Q: What does r²SCAN+U give for Ca8PbCu7F32 in Cmmm, orthorhombic (remark: the magnetic order is undecided)?
A: The max. atomic moment is 0.80 Bohr magnetons, the spontaneous magnetization is 0.02 T and the min(E_non-FM) − EFM is 0.0 meV per magnetic atom.

Task: estimate the HSE06+TS (on r²SCAN+rVV10's structures) result for alpha-NaOH in Cmcm (scheme: MBD-FI, parts: layers) (remark: unreliable with an alkali metal).
Answer: E_exf (HSE06+TS) 87.4 meV/Å²

Q: What does r²SCAN give for the (10-14) surface plane of Ni3RhTe8 in R-3, rhombohedral?
A: The surface energy per unit area is 0.38 J/m2.

Q: What does r²SCAN give for Ni3Th9O16 in P-3m1, trigonal?
A: The bulk modulus K is 188 GPa.

Q: What does r²SCAN give for the (201) surface of CuV2O6 in P21/c?
A: The surface energy per unit area is 0.52 J/m2.

Task: estimate the r²SCAN+rVV10 result for Ir2Te3Se3 in P21, monoclinic.
Answer: volume per atom 22.8 Å³ per atom

Task: estimate the HSE06 result for CuP15 in P21/c, monoclinic.
Answer: calculated band-gap energy 1.80 eV

Task: estimate the r²SCAN result for the (01-15) surface of Sr3BeO4 in R-3c (remark: may be polar).
Answer: surface energy per unit area 1.11 J/m2

Q: What does r²SCAN give for CoSe in R3m?
A: The formation energy is -0.17 eV/atom.
When CoSe (P63/mmc) is measured, the formation enthalpy is -14.6 kcal/mol, or -0.317 eV/atom (298 K).

Task: estimate the LDA result for Ca2Os3Zn in P63/mmc, hexagonal.
Answer: bulk modulus K 165 GPa

Task: estimate the r²SCAN result for antiperovskite CoNi3N.
Answer: shear modulus 71 GPa and Young modulus 192 GPa

Task: estimate the r²SCAN result for La8Ti7TcSb8O48 in P312.
Answer: volume per atom 13.7 Å³ per atom

Q: What does r²SCAN give for RbSc9Zr4O2 in P-6m2?
A: The bulk modulus K is 72 GPa.

Task: estimate the r²SCAN result for GdCu8Cd3GaGe3Te4Se12 in Pm, monoclinic.
Answer: volume per atom 24.4 Å³ per atom

Task: estimate the r²SCAN result for Mg2V2O7 in P21/c.
Answer: volume per atom 12.0 Å³ per atom
In the lab, Mg2V2O7 (P-1) shows a volume of 12.13 Å³/atom (diffraction).

Task: estimate the r²SCAN result for Ti2V5W2Cd5 in P4/mmm, tetragonal.
Answer: volume per atom 16.9 Å³ per atom

Task: estimate the r²SCAN+U result for Sr7LaMn8Se8O48 in P1, triclinic.
Answer: formation energy -1.85 eV/atom

Task: estimate the r²SCAN result for the (201) surface of Sr3Pt2Cu in Pnma.
Answer: E_vac − EF 2.91 eV

Task: estimate the r²SCAN+U ΔSCF, scaled to measurement result for Sr3Lu(BO3)3 in P63mc, hexagonal (remark: in a strongly distorted host).
Answer: estimated E_abs (Ce³⁺, lowest 4f→5d) 3.19 eV

Task: estimate the r²SCAN+rVV10 result for NaIr3GaAl2 in P4/nmm, tetragonal.
Answer: total magnetic moment per atom 0.00 μB/atom

Q: What does HSE06+D3 give for CaHg3Cd3O6(OH)Cl in P-3m1, trigonal?
A: The calculated band-gap energy is 2.35 eV.

Task: estimate the r²SCAN+rVV10 result for Na6Bi2O in C2/m, monoclinic.
Answer: shear modulus 13 GPa and Young modulus 33 GPa

Q: What does r²SCAN+rVV10 give for La3GaTe2 in Fddd, orthorhombic?
A: The volume per atom is 33.2 Å³ per atom.

Q: What does r²SCAN give for HfTi2Al in I4/mmm, tetragonal?
A: The total magnetic moment per atom is 0.00 μB/atom.

Task: estimate the r²SCAN result for Mg15Ti16RuO48 in R3, rhombohedral.
Answer: bulk modulus K 179 GPa

Task: estimate the r²SCAN result for Os2Be2SiP in C2.
Answer: volume per atom 11.3 Å³ per atom

Task: estimate the r²SCAN result for the (111) surface plane of Ca4Rh7As6 in Im-3m, cubic.
Answer: surface energy per unit area 1.11 J/m2

Task: estimate the r²SCAN+rVV10 result for the (131) surface plane of Ho3Er2Se6 in C2/m, monoclinic.
Answer: surface energy per unit area 0.72 J/m2

Q: What does HSE06 give for BiNb7Mo4O32 in P1, triclinic?
A: The total magnetic moment per atom is 0.00 μB/atom.

Task: estimate the r²SCAN+rVV10 result for vanadyl arsenate in P21/c, monoclinic.
Answer: self-trapping energy of the electron polaron 0.72 eV, electron polaron level depth (E_CBM − ε_pol) 1.51 eV and self-trapping energy EST of an electron polaron on a metal or metalloid atom 0.72 eV

Task: estimate the r²SCAN result for a neutral O vacancy in Sr2GaNbO6 in I4/m.
Answer: change in net spin moment caused by a single vacancy 0.00 Bohr magnetons

Q: What does r²SCAN+rVV10 give for NiSi3 in P21/m?
A: The total magnetic moment per atom is 0.00 μB/atom.